First-principles data

We ran r2SCAN on Ba₂In₂Se₅ (space group Pbca, orthorhombic) and found that its a-axis length is 12.368 angstrom, its b is 13.800 angstrom and its c lattice constant is 13.324 angstrom. Measurements on it find a = 12.225, b = 13.657, c = 13.182 Å (diffraction, on the paper's own axes). When marcasite FeTe2 (space group Pnnm) is calculated with PBE0, the a-axis length is 5.227 angstrom, the b is 6.261 angstrom and the c lattice constant is 3.891 angstrom. Experiment gives it a = 5.26 Å (ε, oP6, on the paper's own axes).